DFT results

AgBr₆Cs₂Y (space group P4/mmm, tetragonal), ordered P4/mmm structure with 33% unlike-atom pairs | PET-OMAD-S (machine-learned potential) | volume per atom 35.5 Å³/atom
wurtzite indium nitride (space group P6₃mc, hexagonal), (112̄0) plane strained biaxially by -3.6% | GFN1-xTB (tight binding) | frequency of the lowest Γ-point optical mode (negative values denote imaginary frequencies) 64.38 cm⁻¹
BGe₂Nb (space group P3m1, trigonal), constrained to the VBGe₂ lattice | r²SCAN | frequency of the lowest Γ-point optical mode (negative values denote imaginary frequencies) 144.9 cm⁻¹
AlIn₂N₂Sb (space group Imm2, orthorhombic) | r²SCAN | volumetric mass density 5.931 g cm⁻³ | average nearest-neighbor distance 2.167 Å | a 3.385 Å | b 3.973 Å | lattice constant c 16.92 Å | average nearest-neighbor distance at the 4-coordinate N site 2.149 Å
Mg2Zn2SSe3 (space group P3m1), +0.5% biaxial strain in the (0001) plane | PBEsol | frequency of the lowest Γ-point optical mode (negative values denote imaginary frequencies) 39.87 cm⁻¹ | average high-frequency dielectric constant 5.710 | directionally averaged long-wavelength refractive index 2.390
HfO₆PbSr₂ (space group P4/m, tetragonal) | PBE | a 5.851 Å | lattice constant c 4.260 Å | volumetric mass density 7.479 g cm⁻³ | average nearest-neighbor distance 2.204 Å
HgSe₂Zn (space group P3m1, trigonal) | Stillinger-Weber (force field) | bulk modulus K 59 GPa
Ge₂Sb₂Te₅ (GST) (space group Cm, monoclinic), +2.4% axial strain along [001] at fixed cross-section | PBEsol | energy relative to the unstrained structure 3.997 meV atom⁻¹ | tension-positive uniaxial stress 1.685 GPa
ErHoCoAl5 (space group R3m) | PBE | formation energy -0.34 eV atom⁻¹
CdS₅Zn₄ (space group I4̄m2, tetragonal) | LDA | orientationally averaged effective hole mass (harmonic average) 0.328 m₀ | shear modulus (VRH average) 31.97 GPa | E_VRH 84.86 GPa | second-order elastic constant C11 132.5 GPa | second-order elastic constant C12 41.90 GPa
BaO₉Sr₂Ti₃ (space group Cmmm, orthorhombic) | PBE | a 5.623 Å | b 16.84 Å | lattice constant c 3.971 Å | volumetric mass density 5.300 g cm⁻³ | average nearest-neighbor distance 2.139 Å
GePt₄Si (space group P6̄m2, hexagonal), at p = 2.5 GPa | PET-MAD-S 1.6 (machine-learned potential) | volume per atom 14.7 Å³/atom
Ag3Cu3Sn2 (space group P-6m2), +1.2% uniaxial strain along [1-100] | MACE-MPA-0 (machine-learned potential) | energy relative to the unstrained structure 0.361 meV atom⁻¹ | tension-positive uniaxial stress 0.552 GPa
WN (tungsten mononitride) (space group P6₃mc, hexagonal), -1% uniaxial deformation along [0001] | PBEsol | volume per atom 10.0 Å³/atom; vs observed: unstrained WN (P-6m2): volume = 10.23 Å³/atom (diffraction)
GeSi₃Ti₄ (space group P2/m, monoclinic) | PW91 | D(E) averaged from about 0.2 eV below to about 0.2 eV above EF 0.516 states/eV per atom
Mn2CoNi (space group Pmmm) | PBEsol | formation energy -0.03 eV atom⁻¹
Mo₂ScTa (space group P2/m, monoclinic), (001) plane strained biaxially by +2% | PBE | D(E) averaged from about 0.2 eV below to about 0.2 eV above EF 1.028 states/eV per atom | average Fermi velocity 3.931 10⁵ m/s | energy relative to the unstrained structure 10.62 meV atom⁻¹ | half-trace of the in-plane stress tensor (compression negative) 4.768 GPa
BaTe2 (space group I4/mcm), +1% biaxial strain in the (001) plane | PBE | theoretical Eg^dir 1.200 eV
PtCu6 (space group R-3m), -2% biaxial strain in the (0001) plane | r²SCAN | D(E) averaged from about 0.2 eV below to about 0.2 eV above EF 0.307 states/eV per atom | energy relative to the unstrained structure 11.20 meV atom⁻¹ | half-trace of the in-plane stress tensor (compression negative) -7.590 GPa
O₆Si₂Zr (space group C222, orthorhombic), +1% uniaxial deformation along [100] | optB88-vdW (remark: doubtful) | orientationally averaged effective hole mass (harmonic average) 2.401 m₀
HfNbSn2S8 (space group Cm), -0.5% biaxial strain in the (100) plane | PBE+D3(BJ) | D(E) averaged from about 0.4 eV below to about 0.4 eV above EF 0.214 states/eV per atom | energy relative to the unstrained structure 0.561 meV atom⁻¹ | half-trace of the in-plane stress tensor (compression negative) -0.697 GPa
Mn₂SSe (space group P6̄m2, hexagonal), +2% axial strain along [11̄00] at fixed cross-section | SevenNet-l3i5 (machine-learned potential) (remark: doubtful: it relaxed to a cell whose proportions differ from the given one's by over 8%) | energy relative to the unstrained structure 2.759 meV atom⁻¹ | tension-positive uniaxial stress 2.469 GPa
TiVO4 (space group P21/m) | PBE | minimum distance from V to its nearest neighbors 1.706 Å | longest V–X distance (X = first-shell neighbor) 1.936 Å
BiSbSe₃ (space group R3m, rhombohedral), (0001) plane strained biaxially by +0.5% | rVV10 | energy relative to the unstrained structure 0.345 meV atom⁻¹ | half-trace of the in-plane stress tensor (compression negative) 0.390 GPa